First-principles data

Ca2Pd3O8 (space group C2/m, No. 12) by r2SCAN (remark: without LO-TO splitting) -> highest zone-center phonon frequency 638 cm-1
La3RhO6 (space group P21/c, No. 14) by HSE06 -> theoretical least direct gap 3.57 eV, theoretical band gap with spin-orbit coupling 3.42 eV, density 7.02 g/cm³, energy above competing phases 114 meV/atom
chalcopyrite In0.5Ga0.5P, gap: HSE06, wavelength: 589, thickness: 500 by r2SCAN with independent particles and HSE06's gap, at long wavelengths -> long-wave refractive index by independent particles 2.982, long-wave birefringence by independent particles 0.019
NbMnGe (space group P-62m, No. 189) by r2SCAN -> volume 15.4 Å³/atom; vs observed: volume 14.94 Å³/atom (diffraction)
chalcopyrite copper gallium telluride (space group I-42d, No. 122) by derived from AMSET without the carriers' screening of phonons (r2SCAN's bands fitted to HSE06's, with spin-orbit coupling), and from the phonons' Boltzmann equation (r2SCAN+rVV10) -> peak figure of merit with holes at 300 K for the calculated lattice 0.0359
Ba2Sr5B4S13 (space group C2/c, No. 15) by HSE06 -> theoretical band gap 3.54 eV
NaSrDyWO6 (space group F-43m, No. 216) by BSE on r2SCAN -> linear dichroism of the O K edge 0.00 Mb, depth of the O K edge's first peak under the conduction band by the Bethe-Salpeter equation 1.6 eV
germanium nitride (space group P31c, No. 159) by TASK -> theoretical band gap 3.43 eV
strontium lutetium oxide (space group Pnma, No. 62), (1 0 0)-oriented surface by r2SCAN -> surface energy 1.25 J/m2
KLaO2 (space group R-3m) by HSEsol -> net magnetic moment 0.00 μB/atom
Y6UO12 (space group R-3, No. 148) by r2SCAN -> formation energy -3.83 eV/atom
Tl2SeBr2Cl4 (space group I4/m) by HSEsol -> electronic permittivity 4.66, lowest optical vibration at Γ 22 cm⁻¹, highest vibration at Γ, with the longitudinal shift 311 cm⁻¹
NdTm3S6 (space group P21/m, No. 11) by r2SCAN -> volume 22.9 Å³/atom
chalcopyrite MgSiP2 (space group I-42d) by HSEsol, of the electrons alone, at long wavelengths -> birefringence 0.038, refractive index 2.754
Ca2Cu2Ga (space group Immm, No. 71) by r2SCAN -> volume 20.5 Å³/atom
LiSrCd4 (space group P-6m2, No. 187), (30-31)-oriented surface by r2SCAN -> surface energy 0.71 J/m2
Fe5GeB2 (space group I4/mcm, No. 140) by r2SCAN+rVV10 -> largest atomic moment 2.62 μB, magnetisation 1.67 T, size of the spin polarisation at Fermi level 42 %, lead of parallel spins over the best other order 24 meV per magnetic atom
Er2AlS (space group Cmcm, No. 63) by HSE06 (remark: 4f levels left out) -> theoretical band gap 0.00 eV
LaPdSn (space group Pnma, No. 62), wavelength: 800, thickness: 10 by PBEsol -> yellowness b* 7, chroma C* 7, share of sunlight that a flat surface absorbs 48 %, transmittance of daylight through a film 10 nm thick 27 %, width of the hyperbolic range of photon energy 0.00 eV, contrast of the reflectance between polarisations at 800 nm 9 points
Ca2Si5N8 (space group Cc, No. 9) by r2SCAN+rVV10 -> density 3.08 g/cm³, energy above competing phases -32 meV/atom, cohesive energy 5.92 eV/atom
K3BP2 (space group C2/c, No. 15) by r2SCAN -> bulk modulus 20 GPa
CuV(PO4)2 (space group P21/m) by r2SCAN+U -> volume 11.2 Å³/atom
ordered CdTe0.5S0.5 (space group P-4m2, No. 115) by r2SCAN+rVV10 -> shear modulus 14 GPa, Young's modulus 39 GPa
RbBi4Se7 (space group C2/m, No. 12) by perturbation theory (r2SCAN) -> electronic permittivity, as AMSET was given it 10.2